DFT results

| crystal | space group | theory | remark | result | measured |
|---|---|---|---|---|---|
| orthorhombic Ba₇CoCu₂₄O₃₂ | Fmm2, No. 42 | r2SCAN+U | - | maximum atomic magnetic moment μ_max 2.57 μB; μ_0M 0.00 T | - |
| monoclinic Mn₅O₈ | C2/m, No. 12 | r2SCANh | - | maximum atomic magnetic moment μ_max 4.08 μB; μ_0M 0.00 T; energy change from FM to the most stable non-FM ordering -23 meV per magnetic atom | ordered moment = 3.8 μB (for Mn, 9 K, neutron powder diffraction) |
| Pr2Co15Al2 | R-3m | r²SCAN | 4f moments left out | maximum atomic magnetic moment μ_max 1.84 μB; μ_0M 1.09 T; abs((N_↑ − N_↓)/(N_↑ + N_↓)) at E_F 47 %; energy change from FM to the most stable non-FM ordering 116 meV per magnetic atom | - |
| triclinic MnNaNd₃O₁₂Ti₃ | P1, No. 1 | HSE06 | 4f moments left out | maximum atomic magnetic moment μ_max 4.11 μB; μ_0M 0.00 T; energy change from FM to the most stable non-FM ordering -4 meV per magnetic atom | - |
| orthorhombic Fe₅Ir | Cmmm, No. 65 | r²SCAN | - | maximum atomic magnetic moment μ_max 2.92 μB; μ_0M 2.30 T; abs((N_↑ − N_↓)/(N_↑ + N_↓)) at E_F 44 %; energy change from FM to the most stable non-FM ordering 153 meV per magnetic atom | - |
| Cu8In7VSe8S8 | C2 | r2SCANh | - | maximum atomic magnetic moment μ_max 1.78 μB; μ_0M 0.03 T | - |
| orthorhombic MoO₄Sr₂ | Cmce, No. 64 | r2SCAN+U | - | maximum atomic magnetic moment μ_max 1.01 μB; μ_0M 0.00 T; energy change from FM to the most stable non-FM ordering -84 meV per magnetic atom | - |
| Ag16Cd8PdSi7O32 | P1 | r²SCAN | the magnetic order is undecided | maximum atomic magnetic moment μ_max 0.36 μB; μ_0M 0.03 T; energy change from FM to the most stable non-FM ordering 0.0 meV per magnetic atom | - |
| Fe3GaB | C2/m | r²SCAN | - | maximum atomic magnetic moment μ_max 2.71 μB; μ_0M 0.00 T; abs((N_↑ − N_↓)/(N_↑ + N_↓)) at E_F 0.00 %; energy change from FM to the most stable non-FM ordering -11 meV per magnetic atom | - |
| tetragonal Cu₄MnTe₄ | I4̄2m, No. 121 | r²SCAN | - | maximum atomic magnetic moment μ_max 4.02 μB; μ_0M 0.20 T; abs((N_↑ − N_↓)/(N_↑ + N_↓)) at E_F 31 %; energy change from FM to the most stable non-FM ordering 31 meV per magnetic atom | - |
| tetragonal Mn₂NbNi₉ | P4/mmm, No. 123 | r²SCAN | the magnetic order is undecided | maximum atomic magnetic moment μ_max 3.56 μB; μ_0M 0.94 T; abs((N_↑ − N_↓)/(N_↑ + N_↓)) at E_F 38 %; energy change from FM to the most stable non-FM ordering 3 meV per magnetic atom | - |
| tetragonal Co₄GaMn₃ | I4/mmm, No. 139 | r²SCAN | - | maximum atomic magnetic moment μ_max 3.12 μB; μ_0M 1.55 T; abs((N_↑ − N_↓)/(N_↑ + N_↓)) at E_F 72 %; energy change from FM to the most stable non-FM ordering 92 meV per magnetic atom | - |